We ran evGW0@PBEsol on tetragonal Tl$_{2}$CaGeS$_{4}$ [I$\bar{4}$2m] and found that its calculated bandgap is 1.98 eV.
When monoclinic In$_{2}$Se [C2/m] (on the lattice of In2Te) is calculated with HSEsol, the calculated bandgap is 0.00 eV.
We ran rSCAN on rhombohedral SnSi$_{3}$ [R3m] (-0.8% biaxial strain in the (0001) plane) and found that its calculated bandgap is 0.26 eV.
We ran OFR2 on L10 VIr (+0.5% biaxial strain in the (100) plane) and found that its calculated bandgap is 0.00 eV.
When tetragonal Zn$_{3}$SnTe$_{4}$ [I$\bar{4}$2m] is calculated with HSE06, the calculated bandgap is 0.76 eV.
We ran GW (G0W0@r2SCAN) on tetragonal CsLiMnTe$_{2}$ [I$\bar{4}$m2] (+1.6% biaxial strain in the (001) plane, other dimensions held) (remark: not the ground state) and found that its calculated bandgap is 2.91 eV.
We ran B3PW91 on GaAl3Sb3As [R3m] and found that its calculated bandgap is 1.26 eV.
We ran DD-r2SCANH on rutile-type ZrO$_{2}$ [P4$_{2}$/mnm] and found that its calculated bandgap is 6.03 eV. Experimentally, ZrO2 (P21/c) has a band gap of 5.5 eV.
We ran LDA on Zn3WN4 [I-42m] (-1% biaxial strain in the (100) plane) and found that its calculated bandgap is 2.14 eV. Experimentally, unstrained Zn3WN4 (Pmn21) has a band gap of 4.0 eV (powder, diffuse reflectance).
We ran TASK on double perovskite Ba$_{2}$InTaO$_{6}$ and found that its calculated bandgap is 5.44 eV.
We ran r²SCAN on tetragonal NaLiCdTiO$_{4}$ [I$\bar{4}$] (+1.5% biaxial strain in the (001) plane) and found that its calculated bandgap is 3.37 eV.
We ran RS-DDH on tetragonal AuGaSe$_{2}$ [I$\bar{4}$2m] and found that its calculated bandgap is 2.15 eV.
We ran r²SCAN on hexagonal Mg$_{4}$PtPdGe$_{2}$ [P$\bar{6}$m2] and found that its calculated bandgap is 0.00 eV.
We ran WC on tetragonal IrPt$_{2}$Zn [P4/mmm] and found that its calculated bandgap is 0.00 eV.
We ran WC on hexagonal CdSe (at 0.5 GPa) and found that its calculated bandgap is 0.53 eV. In experiments on CdSe (wurtzite, P63mc) at ambient pressure, the band gap is 1.73 eV.
When KLuS2 [R-3m] (on the lattice of KInS2) is calculated with HSE06, the calculated bandgap is 3.20 eV. Measurements on KLuS2 (R-3m) find an optical gap of 4.03 eV (at room temperature, by photoluminescence excitation, on Eu-doped single-crystalline platelets).
When CdI2-type HfS$_{2}$ (at 1 GPa) is calculated with TASK, the calculated bandgap is 1.72 eV. Measurements on HfS2 (P-3m1) find a band gap of 2.06 eV (an indirect gap, at 20 K, by optical transmittance and thermoreflectance, on a single crystal).
We ran PBEsol on Sn5MgS4Te2 [P3m1] (remark: doubtful: the gap is so narrow that the bands may be crossed or inverted) and found that its calculated bandgap is 0.07 eV.
When rhombohedral LuScB$_{2}$O$_{6}$ [R$\bar{3}$] (+1% uniaxial strain along [0001]) is calculated with CAM-B3LYP, the calculated bandgap is 9.94 eV.
When Ge2STeSe2 [Cm] is calculated with BEEF-vdW (remark: doubtful: it relaxed to a cell whose proportions differ from the given one's by over 8%), the calculated bandgap is 1.06 eV.
We ran LDA on orthorhombic VSi$_{2}$ [Fddd] and found that its calculated bandgap is 0.00 eV. Experiment gives VSi2 (P6222) a band gap of 0 eV (a metal, no gap).
We ran HSE06 on tetragonal Ba$_{2}$ScO$_{3}$F [P4/nmm] (on the lattice of Ba2YO3F) and found that its calculated bandgap is 5.27 eV.
When monoclinic Ca$_{2}$WO$_{5}$ [C2] is calculated with HISS, the calculated bandgap is 5.78 eV.
When hexagonal Li$_{3}$P is calculated with HSE06@PBE, the calculated bandgap is 1.31 eV.